DFT results

DFT-HSE06 predicts that ordered Ba0.5Sr0.5HfO3 (space group R3m) (cell parameters taken from BaSrTi2O6) has a theoretical band-gap energy of 5.47 eV.
HSE06@PBE gives InGa<sub>3</sub>Al<sub>2</sub>As<sub>6</sub> (space group C2) ([001]–[010] shear strain: +5.4%) a theoretical band-gap energy of 0.92 eV.
PBE0+D3(BJ) predicts that YScGa<sub>6</sub>N<sub>8</sub> (space group C2/m) has a theoretical band-gap energy of 1.71 eV.
In the lab, unstrained SrCl2 (Fm-3m) shows a band gap of 7.5 eV (Cl K and L2). GW (G₀W₀@PBE) gives SrCl<sub>2</sub> (space group Pnnm) (same cell size and shape as CaCl<sub>2</sub>) a theoretical band-gap energy of 8.12 eV.
GW (G₀W₀@PBE) predicts that La2SSe2 (space group P-6m2) has a theoretical band-gap energy of 1.99 eV.
DFT-PBE predicts that TlAuO (space group Cmme) has a theoretical band-gap energy of 0.00 eV.
DFT-PBE predicts that Zn<sub>4</sub>S<sub>3</sub>Se (space group P3m1) has a theoretical band-gap energy of 1.50 eV.
SCAN predicts that Zr<sub>2</sub>CSn MAX phase (biaxially strained by +1.5% in the (0001) plane) has a theoretical band-gap energy of 0.00 eV.
DFT-PBE gives GaAl<sub>2</sub> (space group I4/mmm) (+1.6% [100] uniaxial strain, lateral dimensions fixed) a theoretical band-gap energy of 0.00 eV.
Experimentally, GaTe0.5Se0.5 (alloy, monoclinic, C2/m) has a band gap of 1.8 eV (nanostructure, photoluminescence). HSE06@PBE predicts that Ga<sub>2</sub>TeSe (space group P-3m1) (biaxially strained by +1% in the (0001) plane) has a theoretical band-gap energy of 0.82 eV.
As measured, FeSi (P213) has a band gap of 0.07 eV (cubic B20, single crystal, infrared reflectivity). DFT-PBEsol predicts that naquite (FeSi) (remark: doubtful: the gap is so narrow that the bands may be crossed or inverted) has a theoretical band-gap energy of 0.13 eV.
DFT-PBEsol gives Sr<sub>2</sub>ZrTiO<sub>6</sub> (space group I4/m) a theoretical band-gap energy of 2.71 eV.
DFT-PBEsol predicts that Co<sub>2</sub>NiSi<sub>6</sub> (space group I4/mmm) (biaxially strained by +2% in the (001) plane) has a theoretical band-gap energy of 0.00 eV.
When YN (Fm-3m) is measured, the band gap is 1.5 eV. PBEsol+SOC predicts that rock salt YN (remark: doubtful: the gap is so narrow that the bands may be crossed or inverted) has a theoretical band-gap energy of 0.10 eV.
Experimentally, unstrained Cu2O (Pn-3m) has a band gap of 2.17 eV (300 K, direct). DFT-PBE predicts that cuprite Cu<sub>2</sub>O ([001]–[110] shear strain: +1.5%) has a theoretical band-gap energy of 0.46 eV.
HSE06@PBE predicts that LaY<sub>3</sub>O<sub>6</sub> (space group R3) (biaxially strained by -1% in the (0001) plane) has a theoretical band-gap energy of 6.03 eV.